First-principles data

As measured, unstrained BaSi2 (P-3m1) has a volume of 25.20 Å³/atom (diffraction). We ran MACE-MPA-0 (machine-learned potential) on EuGe2-type BaSi2 ((11-20) biaxial strain, ε = -0.75%) and found that its volume per atom is 25.5 A^3/atom. Measurements on CaSi2 (P-3m1) find a volume of 22.25 Å³/atom (diffraction). When AlB2-type CaSi2 (space group P6/mmm) is calculated with r2SCAN meta-GGA, the volume per atom is 20.4 A^3/atom. We ran MACE-MPA-0 (machine-learned potential) on Lu3Zr (space group Pm-3m) (on the lattice of Sc3Zr) (remark: without LO-TO splitting) and found that its highest-frequency Γ mode without LO–TO splitting is 100 cm-1. We ran DFT (PBEsol) on La2Rh (space group R-3m) and found that its D(E) averaged from about 0.2 eV below to about 0.2 eV above EF is 1.041 states/eV per atom and its average Fermi velocity is 3.807 10⁵ m/s.